First-principles data

Formula & Space group & Case & Theory & Remark & Calculated band gap [eV] & measured \\
\hline
Al2 La1 Lu1 O6 & #121 & (001) in-plane biaxial strain of -0.75% & PBE & - & 3.83 & - \\
Al1 Ga1 In2 N4 & #82 & (001) in-plane biaxial strain of +3% & PBE+D3 & - & 0.68 & - \\
Ga2 Na2 S3 Se1 & #6 & - & PBEsol & - & 0.00 & - \\
Bi2 In2 Se1 Te5 & - & isolated sheet & HSE06 & - & 1.16 & - \\
B3 Ga1 N3 P1 & #25 & - & LDA & - & 1.47 & - \\
HfSi3O8 & P2/m & - & PBE0@PBE & - & 4.46 & - \\
Cd1 O6 Sn2 Zn1 & #146 & R3-ordered, unlike-pair fraction 46% & HSE06@PBE & - & 2.92 & - \\
WHfS4 & P-6m2 & +1.6% biaxial strain in the (0001) plane & PBE & - & 0.00 & - \\
Ba2 O6 Ti1 Zr1 & #123 & - & HSE06 & - & 3.18 & Ba2 O6 Ti1 Zr1 (alloy, Pm-3m): band gap 3.3 eV (diffuse reflectance) \\
ordered In0.5Ga0.5N & #8 & under uniaxial strain of +1.6% in the [100] direction & GLLB-SC & - & 0.96 & In0.5Ga0.5N (alloy, wurtzite, P63mc): band gap 1.75 eV (film, 295 K, optical absorption) \\
Sc1 V1 Zn2 & #123 & - & PBEsol & - & 0.00 & - \\
In3AlP2As2 & Pmm2 & +3% biaxial strain in the (001) plane & HSE06@PBE & - & 0.87 & - \\
SnTiSSe3 & P3m1 & - & RPBE & doubtful: so small a gap may close between the k-points & 0.06 & - \\
Al4N3F3 & C2 & +2% biaxial strain in the (001) plane, other dimensions held & PBEsol & - & 2.58 & - \\
Bi3 S6 Sb1 & #166 & - & PBE0@PBE & - & 1.38 & - \\
ordered Ga1.5Al0.5S3 & #146 & - & r2SCAN & - & 1.60 & - \\
Ge1 Ru1 & #221 & lattice parameters set to RuSi values & HSE03 & - & 0.00 & unstrained Ge1 Ru1 (B20 cubic, P213): band gap 0.15 eV (ceramic, electrical resistivity) \\
Be12Ti & I4/mmm & - & LDA & - & 0.00 & - \\
S1 Sb2 Te2 & #160 & (0001) in-plane biaxial strain of -0.5% & LDA & doubtful: the k-points may have missed a band edge, or a crossing of bands & 0.31 & - \\
Ge2 S1 Sn2 Te3 & #8 & (010) in-plane biaxial strain of +2% & revPBE & - & 0.38 & - \\
Ga1 O4 Sc1 Zn1 & #160 & lattice parameters set to ScZnInO4 values & PBEsol & - & 1.32 & - \\
K1 O3 Rb1 Sn2 & #166 & (0001) in-plane biaxial strain of +0.8% & PBE+D3(BJ) & - & 1.20 & - \\
ordered Hf0.25Zr0.75O2 & #65 & at 2 GPa & HSE06@PBE & - & 5.45 & - \\
Au1 Cu2 In2 & #156 & (10-10) in-plane biaxial strain of +2% & r2SCAN & - & 0.00 & - \\